{"compound": "Fe4GaGeIr2", "space_group": "P-4m2, #115", "method": "DFT-r2SCAN", "lattice constant a [Å]": 4.182, "lattice constant c [Å]": 5.912, "density [g/cm³]": 12.05, "mean distance to the nearest neighbour [Å]": 2.554}
{"compound": "orthorhombic bismuth nickel oxide", "method": "DFT-r2SCAN", "remark": "doubtful: a missing or small moment may come from starting with too little spin, or none", "lattice constant a [Å]": 5.487, "lattice constant b [Å]": 7.561, "lattice constant c [Å]": 5.350, "density [g/cm³]": 9.446, "mean distance to the nearest neighbour [Å]": 2.027}
{"compound": "8H-zinc(II) sulfide", "system": "under biaxial strain of -1.2% in the (11-20) plane", "method": "DFT-HSE06", "lattice constant a [Å]": 3.809, "lattice constant c [Å]": 24.76, "density [g/cm³]": 4.116, "mean distance to the nearest neighbour [Å]": 2.333, "shortest distance from Zn to its first shell of neighbours [Å]": 2.333, "longest distance from Zn to its first shell of neighbours [Å]": 2.342, "measured": "unstrained ZnS (8H, P63mc): a = 3.82, c = 24.96 Å; unstrained ZnS (phase not stated): density = 4.079 g/cm³ (300 K)"}
{"compound": "PtNb2S4Se2", "space_group": "C2/m", "system": "+2.4% biaxial strain in the (010) plane", "method": "r2SCAN+D3(BJ)", "lattice constant a [Å]": 12.46, "lattice constant b [Å]": 3.289, "lattice constant c [Å]": 10.18, "density [g/cm³]": 5.859, "mean distance to the nearest neighbour [Å]": 2.434, "shortest distance from S to its first shell of neighbours [Å]": 2.335}
{"compound": "ordered In0.6Al0.4P", "space_group": "C2/m, #12", "system": "under biaxial strain of +2.4% in the (001) plane", "method": "DFT-r2SCAN", "lattice constant a [Å]": 12.84, "lattice constant b [Å]": 3.833, "lattice constant c [Å]": 9.172, "density [g/cm³]": 4.726, "mean distance to the nearest neighbour [Å]": 2.613, "shortest distance from Al to its first shell of neighbours [Å]": 2.556}
{"compound": "TaWMo2Se8", "space_group": "Imm2", "method": "r2SCAN+D3(BJ)", "lattice constant a [Å]": 3.344, "lattice constant b [Å]": 25.86, "lattice constant c [Å]": 5.789, "density [g/cm³]": 7.885, "mean distance to the nearest neighbour [Å]": 2.537}
{"compound": "B2Ir3", "space_group": "Imma, #74", "method": "DFT-r2SCAN", "lattice constant a [Å]": 2.839, "lattice constant b [Å]": 5.723, "lattice constant c [Å]": 14.52, "density [g/cm³]": 16.85, "mean distance to the nearest neighbour [Å]": 2.115, "shortest distance from Ir to its first shell of neighbours [Å]": 2.068}
{"compound": "CuS2Y", "space_group": "C2/m, #12", "method": "DFT-HSE06", "lattice constant a [Å]": 14.12, "lattice constant b [Å]": 3.919, "lattice constant c [Å]": 6.906, "density [g/cm³]": 4.319, "mean distance to the nearest neighbour [Å]": 2.435, "β of the conventional cell [°]": 119.4}
{"compound": "LaRbSe2", "space_group": "R-3m, #166", "method": "DFT-PBEsol", "lattice constant a [Å]": 4.411, "lattice constant c [Å]": 23.53, "density [g/cm³]": 4.803, "mean distance to the nearest neighbour [Å]": 3.115, "measured": "a = 4.431, c = 23.71 Å (153 K, X-ray diffraction)"}
{"compound": "Al4Pd5Y", "space_group": "P4/mmm, #123", "method": "DFT-r2SCAN", "lattice constant a [Å]": 3.109, "lattice constant c [Å]": 15.99, "density [g/cm³]": 7.831, "mean distance to the nearest neighbour [Å]": 2.667, "shortest distance from Pd to its first shell of neighbours [Å]": 2.602, "longest distance from Pd to its first shell of neighbours [Å]": 3.109}
{"compound": "Cl2CrO2", "space_group": "P21, #4", "system": "under an applied pressure of 0.5 GPa", "method": "HSE06+D3", "lattice constant a [Å]": 6.403, "lattice constant b [Å]": 4.944, "lattice constant c [Å]": 7.114, "density [g/cm³]": 2.380, "mean distance to the nearest neighbour [Å]": 1.766, "shortest distance from O to its first shell of neighbours [Å]": 1.550}
{"compound": "fcc elemental iron", "method": "DFT-r2SCAN", "lattice constant a [Å]": 3.647, "density [g/cm³]": 7.644, "mean distance to the nearest neighbour [Å]": 2.579, "longest distance from Fe to its first shell of neighbours [Å]": 2.579, "measured": "a = 3.59 Å (fcc, metastable fcc phase), density = 7.65 g/cm³ (γ, fcc, high-temperature phase)"}
{"compound": "MoSeTe", "space_group": "Cm", "method": "r2SCAN+rVV10", "lattice constant a [Å]": 28.09, "lattice constant b [Å]": 3.424, "lattice constant c [Å]": 5.925, "density [g/cm³]": 7.193, "mean distance to the nearest neighbour [Å]": 2.597, "β of the conventional cell [°]": 101.4}
{"compound": "Mo2V7", "space_group": "C2/m, #12", "system": "under an applied pressure of 4 GPa", "method": "DFT-r2SCAN", "lattice constant a [Å]": 9.455, "lattice constant b [Å]": 3.010, "lattice constant c [Å]": 9.017, "density [g/cm³]": 7.469, "mean distance to the nearest neighbour [Å]": 2.575, "shortest distance from V to its first shell of neighbours [Å]": 2.564}
{"compound": "C6H6O7", "space_group": "P212121", "system": "at 0.5 GPa", "method": "r2SCAN+D3(BJ)", "lattice constant a [Å]": 6.174, "lattice constant b [Å]": 8.331, "lattice constant c [Å]": 13.23, "density [g/cm³]": 1.855, "mean distance to the nearest neighbour [Å]": 1.128, "shortest distance from O to its first shell of neighbours [Å]": 0.985, "measured": "C6H6O7 (P212121): a = 6.266, b = 8.659, c = 13.504 Å (292 K, diffraction, on the paper's own axes)"}
{"compound": "AuMnZn6", "space_group": "P4/mmm, #123", "system": "collinear AFM, moments changing sign from one (100) plane to the next", "method": "DFT-PBEsol", "lattice constant a [Å]": 3.844, "lattice constant c [Å]": 7.544, "density [g/cm³]": 9.598, "mean distance to the nearest neighbour [Å]": 2.645}